Compound	Symmetry	Case	Theory	Remark	Volume [Å3/atom]	lab value
Co1 Fe4 V4	I4/mmm	-	DFT (PBEsol)	doubtful: it relaxed to a cell whose proportions differ from the given one's by over 8%	11.2	-
C₂₀H₁₂N₄S₄	C2/c	at 2 GPa	PET-OMat-S+D3(BJ) (machine-learned potential)	-	9.9	C20H12N4S4 (C2/c) at ambient pressure: volume = 11.37 Å³/atom (293 K, diffraction)
LiZn2GaS4	I-42m	-1.6% biaxial strain in the (100) plane	HSE06 hybrid DFT	-	19.6	-
Ir1 Ni1 Sr1	Imma	-0.8% uniaxial strain along [100]	r2SCAN meta-GGA	-	17.8	-
C5 Ti2 W1 Zr2	R3̄m	at 16 GPa	HSE06 hybrid DFT	-	10.6	-
Pt2Mo-type VNi₂	Immm	+3.6% biaxial strain in the (001) plane	PET-OMAD-S (machine-learned potential)	-	11.5	unstrained VNi2 (Immm): volume = 11.57 Å³/atom (diffraction)
CaZrN2	P4/nmm	-	PET-OMat-S (machine-learned potential)	-	16.3	-
wurtzite beryllium oxide	P6₃mc	-	MACE-MPA-0 (machine-learned potential)	-	7.1	volume = 6.90 Å³/atom (diffraction)
Ti2Nb3Co5	P4/mmm	-	r2SCAN+rVV10	-	13.3	-
5H-BaCrO₃	P3̄m1	-	r2SCAN meta-GGA	not the ground state	12.6	-
Y4Ir3Au	P4/mmm	at 3 GPa	r2SCAN-L	-	20.4	-
barium cuprate (BaCuO₂)	Cmmm	+1.6% uniaxial strain along [010]	vdW-DF-cx	-	15.1	-